First-principles data

RPBE predicts that zinc-blende ZnSe in F-43m (+2% biaxial strain in the (111) plane) has a mean atomic volume of 26.2 Å³ per atom. When unstrained ZnSe (F-43m) is measured, the volume is 22.55 Å³/atom (diffraction).

MACE-MPA-0 (machine-learned potential) gives NbSiAs in P4/nmm, No. 129 (under biaxial strain of -2% in the (001) plane) a mean atomic volume of 16.0 Å³ per atom. In the lab, unstrained NbSiAs (P4/nmm) shows a volume of 16.04 Å³/atom (diffraction).

PBEsol predicts that ordered Ga0.5Al0.5Sb in P-4m2, No. 115 (under biaxial strain of +1.5% in the (001) plane) (remark: without LO-TO splitting) has a highest optical phonon frequency at Γ of 317 cm-1.

PBEsol predicts that B2 IrAl in Pm-3m, No. 221 has a G_VRH of 100.5 GPa, an E_VRH of 265.6 GPa, a second-order elastic constant C11 of 331.5 GPa, a second-order elastic constant C12 of 208.0 GPa, a second-order elastic constant C44 of 139.2 GPa and a Poisson's ratio (Hill) of 0.322.

MACE-MPA-0 (machine-learned potential) predicts that AgNiSn2 in P-3m1 (remark: without LO-TO splitting) has a highest optical phonon frequency at Γ of 182 cm-1.

r²SCAN predicts that PdAgSn2 in P-3m1 has a lowest zone-center optical phonon frequency (negative if imaginary) of 84.76 cm-1.

SevenNet-l3i5 (machine-learned potential) predicts that D022 TiAl3 (+1.5% (001) biaxial strain, out-of-plane dimension fixed) (remark: without LO-TO splitting) has a highest optical phonon frequency at Γ of 301 cm-1.

PET-OMat-S (machine-learned potential) gives HfTiO4 in I41/amd an average lattice thermal conductivity at 300 K of 1.825 W/mK, a κL perpendicular to c at 300 K of 1.649 W/mK, a c-axis component of the lattice thermal conductivity tensor at 300 K of 2.179 W/mK and a Tr(κL)/3 at 300 K with zero isotopic mass variance of 1.828 W/mK.

PW91 gives ScCu2 in I4/mmm, No. 139 a density of electronic states g(E) within roughly 0.2 eV on either side of the Fermi level of 0.378 states/eV per atom and a Fermi velocity averaged over the Fermi surface of 5.081 10⁵ m/s.

WC predicts that hcp Cd (at p = 2 GPa) has a mean atomic volume of 20.1 Å³ per atom. When Cd (P63/mmc) at ambient pressure is measured, the volume is 21.59 Å³/atom (diffraction).

PBEsol gives antifluorite K2Se a G_VRH of 8.82 GPa, an E_VRH of 22.76 GPa, a second-order elastic constant C11 of 31.42 GPa, a second-order elastic constant C12 of 11.35 GPa and a second-order elastic constant C44 of 8.10 GPa.

PBE gives NaNCO in R3m, No. 160 (under biaxial strain of +1% in the (0001) plane) a hole effective mass mh* harmonically averaged over directions of 2.462 m_e.

r²SCAN gives TiSiC2 in R3m, No. 160 (+1.5% (0001) biaxial strain, out-of-plane dimension fixed) an energy relative to the unstrained structure of 6.502 meV per atom and an average in-plane stress (tensile positive) of 6.556 GPa.

PET-MAD-S 1.6 (machine-learned potential) gives ordered Ge0.5Si0.5C in R3m, No. 160 (under biaxial strain of +2.4% in the (0001) plane) an energy relative to the unstrained structure of 17.58 meV per atom and an average in-plane stress (tensile positive) of 9.730 GPa.

LDA predicts that ferroelectric NaNO2 (under biaxial strain of +1% in the (010) plane) (remark: doubtful) has a hole effective mass mh* harmonically averaged over directions of 7.976 m_e.

PBEsol gives Hf3Be in P63/mmc, No. 194 a ΔEf of 0.11 eV/atom.